{"formula": "GeBi2Sb2Te7", "sg": "P3m1", "case": "Pb substituting for Sb (site 2 of 2), 16.7% Pb", "xc": "rev-vdW-DF2", "calculated widest gap near the Fermi level [eV]": 0.262, "calculated gap between filled and empty levels [eV]": 0.000}
{"formula": "Ba2ScTaO6", "sg": "Amm2", "case": "P on the O site (P_O) (next to 2 Ta), 8.33% P", "experiment": "undoped Ba2ScTaO6 (Fm-3m): band gap = 4.66 eV (powder, diffuse reflectance)", "xc": "r2SCANh", "calculated widest gap near the Fermi level [eV]": 0.797, "calculated gap between filled and empty levels [eV]": 0.096, "net spin moment of the cell [μB]": 1, "largest spin moment on one atom [μB]": 0.376}
{"formula": "K3TaO8", "sg": "I-42m", "case": "neutral vacancy on the O sublattice (V_O) (5-fold site), 24-atom cell", "xc": "DFT (LDA)", "calculated widest gap near the Fermi level [eV]": 3.075, "calculated gap between filled and empty levels [eV]": 3.075}
{"formula": "ordered Mg0.5Zn0.5O", "sg": "P4/mmm", "case": "N on the O site (N_O) (next to 4 Mg and 2 Zn), 1 in 16", "experiment": "Mg0.5Zn0.5O (alloy): band gap = 4.5 eV (film)", "xc": "hybrid DFT (HSE06)", "calculated widest gap near the Fermi level [eV]": 1.880, "calculated gap between filled and empty levels [eV]": 1.028, "net spin moment of the cell [μB]": 1, "largest spin moment on one atom [μB]": 0.432}
{"formula": "YSc3In3N7", "sg": "R3m", "xc": "DFT (PBEsol)", "calculated widest gap near the Fermi level [eV]": 0.739, "calculated gap between filled and empty levels [eV]": 0.739}
{"formula": "potassium cadmium trichloride (KCdCl3)", "sg": "Pm-3m", "case": "neutral vacancy on the Cl sublattice (V_Cl), 40-atom cell", "xc": "DFT (PBE)", "calculated widest gap near the Fermi level [eV]": 1.550, "calculated gap between filled and empty levels [eV]": 0.000}
{"formula": "beta-tin nitride", "sg": "P63/m", "case": "neutral vacancy on the N sublattice (V_N) (site 1 of 2), 28-atom cell", "experiment": "undoped Sn3N4 (γ, spinel, Fd-3m): band gap = 1.55 eV", "xc": "DFT (PBEsol)", "calculated widest gap near the Fermi level [eV]": 0.756, "calculated gap between filled and empty levels [eV]": 0.000}
{"formula": "cubic barium stannate", "case": "F on the O site (F_O), 1 in 24", "experiment": "undoped BaSnO3 (perovskite, Pm-3m): band gap = 3.1 eV", "xc": "LAK", "calculated widest gap near the Fermi level [eV]": 2.145, "calculated gap between filled and empty levels [eV]": 0.000}
{"formula": "γ-gallium selenide", "case": "Sb on the Se site (Sb_Se) (site 1 of 2), under -1% of biaxial strain in the (0001) plane, 1 in 14", "experiment": "undoped GaSe (R3m): band gap = 2.0 eV", "xc": "PBE+D3(BJ)", "calculated widest gap near the Fermi level [eV]": 0.662, "calculated gap between filled and empty levels [eV]": 0.000}
{"formula": "Cd2HgS3", "sg": "P3m1", "xc": "HSE06@PBE", "calculated widest gap near the Fermi level [eV]": 1.260, "calculated gap between filled and empty levels [eV]": 1.260}
{"formula": "MoSSe", "sg": "P-6m2", "experiment": "MoSSe (P3m1): band gap = 1.96 eV (film, 1 layer, 13 K, scanning tunnelling spectroscopy)", "xc": "PBE0", "calculated widest gap near the Fermi level [eV]": 1.688, "calculated gap between filled and empty levels [eV]": 1.688}
{"formula": "SnSi3O8", "sg": "P2/m", "case": "N substituting for O (site 4 of 4), 12.5% N", "xc": "DFT (r2SCAN)", "calculated widest gap near the Fermi level [eV]": 1.767, "calculated gap between filled and empty levels [eV]": 0.419}